Simulation summary

Within LDA, TiNbSi2 in Pmmm is found to have a lattice constant a of 3.520 Å, a lattice constant b of 3.740 Å, a lattice constant c of 4.428 Å, a density of 5.611 g/cm³, a mean distance to the nearest neighbour of 2.568 Å and a shortest distance from Nb to its first shell of neighbours of 2.568 Å.

Within PBE0, AlIn4P2Sb3 in Imm2, No. 44 (-0.5% biaxial strain in the (001) plane) is found to have a computed band gap of 1.20 eV.

As measured, unstrained TiBaO3 (Pm-3m) has a volume of 12.89 Å³/atom (diffraction). cubic TiBaO3 in Pm-3m, No. 221 (-1.5% uniaxial strain along [111]) was studied in rigid-ion Morse (force field), where its volume equals 12.7 Å³/atom.

Within PET-OMat-S (machine-learned potential), AlGa2N3 in P3m1, No. 156 is found to have a volume of 11.4 Å³/atom.

ordered Ge0.5Sn0.5O in P4mm, No. 99 (on the lattice of CdSnO2) was studied in HSE06@PBE, where its computed smallest direct gap equals 2.537 eV.

In experiments on unstrained CuBr (cubic, F-43m), the band gap is 2.94 eV (293 K). gamma-CuBr in F-43m (-1% biaxial strain in the (111) plane) was studied in HSEsol, where its computed smallest direct gap equals 2.017 eV.

Within MEAM (force field), L10 NiCo in P4/mmm, No. 123 (at 10 GPa) (remark: without LO-TO splitting) is found to have a top optical phonon of 335 cm-1.

Bi2Se3O10 in C2/c, No. 15 (-1.2% biaxial strain in the (001) plane) was studied in PBE, where its longest distance from Bi to its first shell of neighbours equals 2.298 Å and its strain normal to the (001) plane equals 0.398 %.

Within PBE, ordered Sn0.5Si0.5O2 in F-43m, No. 216 (on the lattice of GeSiO4) (remark: doubtful) is found to have a mean distance to the nearest neighbour of 1.583 Å.

LiZn2Al2 in P4/nmm was studied in PBE (remark: doubtful), where its density of states within about 0.2 eV of the Fermi level equals 0.314 states/eV per atom.

ordered Ge0.1875Si0.8125 in Cm, No. 8 (-1.6% biaxial strain in the (001) plane) was studied in PBE, where its lattice constant a equals 12.74 Å, its lattice constant b equals 3.847 Å, its lattice constant c equals 13.64 Å, its density equals 2.936 g/cm³, its mean distance to the nearest neighbour equals 2.357 Å and its shortest distance from Ge to its first shell of neighbours equals 2.395 Å.

ordered Sn2.5Ge0.5C2 in Imm2, No. 44 was studied in PET-OMat-S (machine-learned potential) (remark: without LO-TO splitting), where its top optical phonon equals 586 cm-1.